Formula	Space group	System	lab value	Theory	Volume [Å³ per atom]
NaLaRu2O6	Fm-3m	-	-	DFT (PBE)	12
NiPdSi2	P21, #4	(010) plane strained biaxially by -0.5%	-	PET-OMAD-S (machine-learned potential)	13
MoWO5	Amm2	-	-	DFT (PBEsol)	13
SrPbTi2O6	Amm2	-	-	SevenNet-l3i5+D3(BJ) (machine-learned potential)	12
rock-salt VC	Fm-3m	at 20 GPa	VC (Fm-3m) at ambient pressure: volume 9.14 Å³/atom (diffraction)	MS2	8
C4NbSi3	P3m1, #156	-	-	DFT (PBEsol)	11
SnSi2	I4/mmm	-	-	DFT (PBE)	20
Hf3N7Zr4	C2/m, #12	(001) plane strained biaxially by +2%	-	MACE-MPA-0 (machine-learned potential)	12
CoO	Cmc21	-	CoO (Fm-3m): volume 9.68 Å³/atom (diffraction)	DFT (PBEsol)	10
LiScSn	F-43m, #216	-	-	DFT (r2SCAN)	21
Ta5W3	P2/m, #10	-	-	EAM (force field)	17
O8Si3Ti	P3m1, #156	-	-	DFT-LDA	18